Calculated properties

Q: What does HSE06+D3(BJ) give for VSe2 (vanadium selenide) (No. 160) (at p = 3 GPa)?
A: The maximum local spin moment is 1.129 μB.

Task: estimate the HSE06 hybrid DFT result for MnFe5 intermetallic (No. 216) (at p = 5 GPa).
Answer: maximum local spin moment 3.966 μB

Q: What does HSE06+D3(BJ) give for alpha-AuO2F6 (at p = 3 GPa)?
A: The maximum local spin moment is 0.313 μB.

Q: What does HSE06 hybrid DFT give for NiCd3O4 (nickel cadmium oxide) (No. 47)?
A: The maximum local spin moment is 1.749 μB.

Task: estimate the HSE06 hybrid DFT result for Cs2PbMnBr6 (P-3m1).
Answer: maximum local spin moment 4.675 μB

Task: estimate the mBJ result for MnGa2S2O2 (No. 5) (remark: not the ground state).
Answer: maximum local spin moment 4.430 μB

Q: What does HSE06+D3(BJ) give for V2S3Se (No. 6) (lattice parameters set to Mo2S3Se values)?
A: The maximum local spin moment is 1.069 μB.

Q: What does DFT (PBEsol) give for Cs2KMoF6 (cesium potassium molybdenum fluoride) (No. 225)?
A: The maximum local spin moment is 1.891 μB.

Q: What does HSE06 hybrid DFT give for FrRhF6 (francium rhodium fluoride) (No. 148)?
A: The maximum local spin moment is 1.201 μB.

Q: What does HSE06 hybrid DFT give for TbSBr (No. 59) (remark: not the ground state)?
A: The maximum local spin moment is 5.990 μB.

Task: estimate the HSE06 hybrid DFT result for CaMoAsO6 (No. 149).
Answer: maximum local spin moment 0.605 μB

Task: estimate the WC result for 1T-Li2NiO2.
Answer: maximum local spin moment 1.522 μB

Q: What does HSE06 hybrid DFT give for stannite Cu2MnSnSe4 (No. 121) (under biaxial strain of +2% in the (001) plane)?
A: The maximum local spin moment is 4.570 μB, the strain energy is 3.795 meV atom⁻¹ and the average in-plane normal stress (+ tensile, − compressive) is 1.241 GPa.

Task: estimate the r2SCAN meta-GGA result for Ba3CoO6 (C2/m) (on the lattice of Ba3IrO6) (remark: doubtful: two programs disagree under PBEsol).
Answer: maximum local spin moment 1.825 μB

Task: estimate the LDA+U result for BaNiZnF6 (barium nickel zinc fluoride) (No. 149).
Answer: maximum local spin moment 1.815 μB

Task: estimate the r2SCAN+D4 result for LiSrCuF6 (lithium strontium copper fluoride) (No. 149) (+1.5% [1-100] uniaxial strain).
Answer: maximum local spin moment 1.238 μB, strain energy 0.494 meV atom⁻¹ and σ (uniaxial, tension positive) 0.814 GPa

Task: estimate the HSE06 hybrid DFT result for CaMnCr4Se8 (F-43m) (+0.5% uniaxial strain along [111]).
Answer: maximum local spin moment 4.560 μB, strain energy 0.130 meV atom⁻¹ and σ (uniaxial, tension positive) 0.362 GPa

Task: estimate the TASK result for AgScMnCl6 (silver scandium manganese chloride) (No. 149) (lattice parameters set to KScMnCl6 values).
Answer: maximum local spin moment 4.649 μB

Q: What does HSE06 hybrid DFT give for DyYV2O8 (dysprosium yttrium vanadium oxide) (No. 119)?
A: The maximum local spin moment is 4.939 μB.

Task: estimate the PBEsol+SOC result for SrMoF6 (strontium molybdenum fluoride) (No. 149).
Answer: maximum local spin moment 1.672 μB and largest magnitude of the atomic orbital moment μL 0.263 μB

Task: estimate the r2SCAN meta-GGA result for ScSbNi2O6 (R3) (-0.5% biaxial strain in the (11-20) plane) (remark: not the ground state).
Answer: maximum local spin moment 1.675 μB, strain energy 0.530 meV atom⁻¹ and average in-plane normal stress (+ tensile, − compressive) -1.587 GPa
In the lab, unstrained ScSbNi2O6 (R3) shows an ordered moment of 1.72 μB (for Ni, 4 K, neutron powder diffraction).

Task: estimate the r2SCAN meta-GGA result for BaMoAsO6 (P312).
Answer: maximum local spin moment 0.590 μB

Task: estimate the r2SCAN meta-GGA result for Rb2MnCl4Br2 (I4/mmm) (on the lattice of K2MnCl4Br2).
Answer: maximum local spin moment 3.056 μB

Q: What does r2SCAN+D3(BJ) give for α-oxygen (O) (at p = 3 GPa)?
A: The maximum local spin moment is 0.658 μB.